First-principles data

Y-Pt-Pb compound YPt2Pb [P6_3/mmc] by optB88-vdW => N(E) within ~0.4 eV of EF 0.496 states/eV per atom
Fe-Mn-Pt compound Fe2MnPt [P-6m2] by DFT-PBEsol => net spin moment 2.2 μB/atom
Sc4Fe4Si3Ge [Pm] by BEEF-vdW (remark: doubtful: it includes the strain energy of another functional's geometry) => formation energy per atom -0.6 eV per atom
Ru-Ni-Pt-Au compound Ru2NiPt8Au [Pmm2], superlattice with a 1 + 1 repeat by DFT-HSE06 => calculated VBM–CBM gap 0.0 eV
cesium barium antimonide CsBaSb [P4/nmm] by DFT-r2SCAN (remark: doubtful) => directionally averaged hole effective mass (harmonic mean) 1.000 mₑ
Ta2V2GeSi [P4mm] by DFT-PBEsol => volume per atom 15 Å³/atom
InGaP2 [Cmmm], 1 + 1 superlattice by SCAN+rVV10 => calculated VBM–CBM gap 1.3 eV; vs experiment: In0.5Ga0.5P (alloy): band gap = 1.99 eV (13 K, direct)
hexagonal SnNi3 by SCAN => calculated VBM–CBM gap 0.0 eV; vs experiment: band gap = 0 eV (metallic, no gap)
MoAs2 [C2/m] by PBEsol+DMFT => maximum PM-phase persistent d-shell moment 0.020 Bohr magnetons, largest unscreened (instantaneous) d-shell local moment 1.748 Bohr magnetons, effective mass enhancement 1.080
ordered Zr2Te0.5Se0.5 [C2/m] by DFT-HSE06 => calculated VBM–CBM gap 0.0 eV
Zn2SnPbPBi2Sb [P1], superlattice with a 1 + 1 repeat by PET-OMat-S (machine-learned potential) => formation energy per atom 0.0 eV per atom
MgPbSeTe [P6_3mc] by DFT-HSE06 => formation energy per atom -0.8 eV per atom
niobium monosulfide [P-6m2] by DFT-HSE06 => N(E) within ~0.4 eV of EF 0.489 states/eV per atom
Cd5ZnS2Te4 [P3m1] by DFT-r2SCAN => cell parameter a 4.420 Å, length of lattice vector c 21.77 Å, D_calc 5.417 g/cm³, mean nearest-neighbor separation 2.638 Å, average nearest-neighbor distance around S (CN = 4) 2.591 Å
YZnAsO [P4/nmm] by DFT-r2SCAN => formation energy per atom -2.1 eV per atom
barium silver iridium sulfide Ba2AgIrS4 [C2/m], superlattice with a 1 + 1 repeat by DFT-HSE06 => volume per atom 26 Å³/atom
Li3AgH4Se2S2 [P1], 1 + 1 superlattice by PET-OMat-S (machine-learned potential) => bulk modulus B0 21 GPa
MgNbFeCo [P4/nmm], 1 + 1 superlattice by HSE03 => N(E) within ~0.4 eV of EF 0.150 states/eV per atom
CaF2 [Fm-3m] by DFT-HSE06 => cell parameter a 5.468 Å, D_calc 3.172 g/cm³, mean nearest-neighbor separation 2.368 Å, average nearest-neighbor distance around Ca (CN = 8) 2.368 Å; vs experiment: a = 5.464 Å (298 K), density = 3.18 g/cm³ (natural)
chromium diarsenide [P6_3/mmc] by DFT-PBEsol => formation energy per atom 0.0 eV per atom
PdCu3 [I4/mmm] by HSE03+SOC => N(E) within ~0.4 eV of EF 0.242 states/eV per atom
Li2Se2AsPS2 [Pm], superlattice with a 3 + 3 repeat by DFT (LDA) => calculated VBM–CBM gap 0.0 eV
V4Mo2MnFe [Pmm2] by DFT-PBEsol => formation energy per atom -0.2 eV per atom
W-Au compound W3Au [Pm-3n] by DFT-r2SCAN => formation energy per atom 0.4 eV per atom